Calculated properties

1. tetragonal Ga5P4As in I-4: r2SCAN C33 137.2 GPa, C44 70.43 GPa, ν_H 0.230, hardness (Vickers, empirical estimate) 8.427 GPa, aggregate compressional wave velocity V_P 6.019 km/s, transverse wave speed c_T in a polycrystalline solid 3.566 km/s
2. MgSiN2 in P3m1: LDA C33 340.3 GPa, C44 63.84 GPa, ν_H 0.268, aggregate compressional wave velocity V_P 9.481 km/s, transverse wave speed c_T in a polycrystalline solid 5.335 km/s, Debye characteristic temperature from elastic data 802.2 K [measured: MgSiN2 (Pna21): Poisson's ratio = 0.246 (powder), longitudinal speed of sound = 10.33 km/s (polycrystal), transverse speed of sound = 5.99 km/s (polycrystal), Debye temperature = 900 K (polycrystal, from elastic constants)]